Computed values

Task: estimate the rigid-ion Morse (force field) result for Ba2TiSnO6 [Fm-3m] (-1.2% biaxial strain in the (001) plane).
Answer: volume 13.2 Å³ per atom

Q: What does PBE0@PBE give for trigonal In3P2As [P3m1, No. 156]?
A: The calculated band gap is 1.54 eV.

Q: What does DFT (r2SCAN) give for tetragonal RbMg2AsSe [I-4m2, No. 119] (remark: doubtful)?
A: The hole mass (harmonic mean over directions) is 0.973 m_e.

As measured, BaTiO3 (P4mm) has an electron mass of 6.5 m_e (n-type).
Q: What does GLLB-SC give for orthorhombic BaTiO3 ((010) biaxial strain, ε∥ = +1.5%, ε⊥ = 0)?
A: The electron effective mass is 0.97 electron masses.

Q: What does DFT (r2SCAN) give for tetragonal ordered Sn0.5Si0.5O2 [P-421m, No. 113] ((001) biaxial strain, ε∥ = +1.5%, ε⊥ = 0)?
A: The calculated smallest direct gap is 2.157 eV.

Experimentally, Sb2O3 (Fd-3m) has a volume of 17.10 Å³/atom (diffraction).
Q: What does revTPSS give for Sb2O3 [P-3m1]?
A: The volume is 13.9 Å³ per atom.

Q: What does DFT (PBEsol) give for HfZrS4 [P-4m2]?
A: The formation energy is -1.40 eV per atom.

Q: What does PET-MAD-S 1.6+D3(BJ) (machine-learned potential) give for CdZnO2 [P1]?
A: The volume is 13.7 Å³ per atom.

Q: What does DFT (PBEsol) give for rhombohedral PbGe4Se3Te2 [R3m, No. 160] (-1.2% (0001) biaxial strain) (remark: doubtful: the gap is so narrow that the bands may be inverted)?
A: The hole mass (harmonic mean over directions) is 0.158 m_e.

Task: estimate the GW (G0W0 from PBEsol) result for SiGe [Ama2].
Answer: calculated smallest direct gap 0.897 eV

Q: What does HSE06@PBE give for a sheet of H4MgCdO4 (+1% biaxial strain in its plane)?
A: The electron affinity is 1.38 eV.

Q: What does SCAN give for orthorhombic WRuO4 [Cmmm, No. 65] (pressure: 8 GPa)?
A: The density of states within about 0.2 eV of the Fermi level is 0.366 states/eV per atom.

Q: What does DFT (LDA) give for tetragonal SnCdO2 [P4mm, No. 99]?
A: The calculated smallest direct gap is 0.951 eV.

Task: estimate the MACE-MPA-0 (machine-learned potential) result for tetragonal ordered Ba0.5Ca0.5NbO3 [P4/mmm, No. 123].
Answer: volume 13.7 Å³ per atom

Task: estimate the HSE06@PBE result for triclinic Se5S [P1, No. 1] (-1% strain applied along the [001] axis).
Answer: calculated smallest direct gap 1.959 eV

As measured, ScAl3 (L12 ordered cubic, Pm-3m) at ambient pressure has a = 4.103 Å (300 K). As measured, ScAl3 (Pm-3m) at ambient pressure has a density of 3.032 g/cm³ (X-ray density).
Task: estimate the DFT (PBE) result for L12 ScAl3 [Pm-3m, No. 221] (pressure: 4 GPa).
Answer: lattice constant a 4.049 Å, density 3.150 g/cm³, mean distance to the nearest neighbour 2.863 Å, shortest distance from Al to its first shell of neighbours 2.863 Å, longest distance from Al to its first shell of neighbours 2.863 Å and change in volume -4.129 %

Task: estimate the rev-vdW-DF2 result for β-SnSe (+1.6% (010) biaxial strain).
Answer: energy relative to the unstrained cell 4.895 meV/atom and mean in-plane stress, positive in tension 1.806 GPa

Task: estimate the PET-MAD-S 1.6+D3(BJ) (machine-learned potential) result for In2GaAl3N6 [Cm] (-2.4% uniaxial strain along [100]).
Answer: volume 11.9 Å³ per atom

Q: What does DFT (PBE) give for cubic Ru3HgC [Pm-3m, No. 221] (remark: doubtful)?
A: The magnetic moment is 0.17 μB per atom.

Q: What does GFN1-xTB (tight binding) give for orthorhombic ordered Ga0.25Al0.75As [Amm2, No. 38] (+1.5% strain applied along the [100] axis)?
A: The energy relative to the unstrained cell is 1.159 meV/atom and the uniaxial stress, positive in tension is 1.089 GPa.

Q: What does PET-OMat-S (machine-learned potential) give for rhombohedral NiPtF6 [R-3, No. 148]?
A: The bulk modulus is 38 GPa.

In experiments on unstrained YCo5 (CaCu5 type, P6/mmm), the saturation moment per atom is 1.39 μB (4.2 K).
Task: estimate the DFT (PBEsol) result for CaCu5-type YCo5 (-1.5% strain applied along the [0001] axis).
Answer: magnetic moment 1.14 μB per atom

Task: estimate the DFT (PBEsol) result for YH2F [P4/mmm] (at 1.5 GPa).
Answer: lattice constant a 4.182 Å, lattice constant c 4.276 Å, density 2.441 g/cm³, mean distance to the nearest neighbour 2.103 Å, shortest distance from H to its first shell of neighbours 2.091 Å and longest distance from H to its first shell of neighbours 2.091 Å

Q: What does PET-MAD-S 1.6 (machine-learned potential) give for tetragonal LuSc2AlN4 [I-4m2, No. 119] (remark: without LO-TO splitting)?
A: The highest zone-center phonon is 641 cm⁻¹.